Calculated properties

crystal & symmetry & theory & result & experiment \\
\hline
Cs3FO4Te & P-43m & rMS-RPBEl & formation energy from the elements -1.6 eV atom⁻¹ & - \\
CSiW2 & Pmn2_1 & hybrid DFT (HSE06) & density of states within about 0.2 eV of the Fermi energy 0.345 states/eV per atom & - \\
CaMgPO4F & C2/c & DFT (r2SCAN) & εs 13 & - \\
FeRh2Sn & I4/mmm & hybrid DFT (HSE06) & magnetic moment 1.1 Bohr magnetons per atom & saturation moment per atom = 0.925 μB \\